First-principles data

We ran GGA-PBEsol on trigonal MnCdPI in P3m1 and found that its N(E) within ~0.4 eV of EF is 0.451 states/eV per atom, its spin polarization near the Fermi level is -14.09 % and its maximum local spin moment is 3.800 Bohr magnetons.
We ran GGA-PBE on LaPd2Ga2 in P4/nmm and found that its N(E) within ~0.4 eV of EF is 0.699 states/eV per atom.
We ran r2SCAN meta-GGA on tetragonal PtAu in P4/mmm ((1,1) superlattice) (remark: doubtful) and found that its N(E) within ~0.4 eV of EF is 0.743 states/eV per atom.
We ran optB86b-vdW on tetragonal W3Mo in P42/mmc and found that its N(E) within ~0.4 eV of EF is 0.507 states/eV per atom.
When cubic nickel in Fm-3m is calculated with GGA-PBE, the N(E) within ~0.4 eV of EF is 1.578 states/eV per atom, the spin polarization near the Fermi level is -65.33 %, the maximum local spin moment is 0.606 Bohr magnetons, the orientationally averaged unscreened plasma frequency is 6.957 eV and the mean ρ0 × λ over crystal directions is 4.150 10⁻¹⁶ Ω m². In experiments on it, the ordered moment is 0.6 μB (for Ni, reduced to saturation at 0 K) and the plasma energy is 4.9 eV. In experiments on Ni (Fm-3m), the product of resistivity and mean free path is 18.3 10⁻¹⁶ Ω m² (film, 295 K, by Fuchs' model, Fuchs-Sondheimer fit of resistivity against thickness).
When monoclinic TaTiNb2Re4 in P2/m ((1,1) superlattice) is calculated with LAK, the N(E) within ~0.4 eV of EF is 0.479 states/eV per atom.
We ran DFT-LDA on tetragonal Hf4CN in I-4m2 and found that its N(E) within ~0.4 eV of EF is 0.459 states/eV per atom.
When orthorhombic TaVNbCN2 in Amm2 ((2,2) superlattice) is calculated with r2SCAN meta-GGA, the N(E) within ~0.4 eV of EF is 0.281 states/eV per atom.
When monoclinic Cd4TeSSe2 in Cm ((1,1) superlattice) is calculated with PW91, the N(E) within ~0.4 eV of EF is 0.155 states/eV per atom.
We ran GGA-PBE on orthorhombic Y2Ir2MgAl in Pmma ((2,2) superlattice) and found that its N(E) within ~0.4 eV of EF is 0.663 states/eV per atom.
When trigonal Ta2SnPbS4 in P-3m1 ((1,1) superlattice) is calculated with GGA-PBEsol, the N(E) within ~0.4 eV of EF is 0.301 states/eV per atom.
When Pb2FeSe2Te in P3m1 is calculated with GGA-PBE, the N(E) within ~0.4 eV of EF is 0.699 states/eV per atom, the spin polarization near the Fermi level is -53.52 % and the maximum local spin moment is 3.035 Bohr magnetons.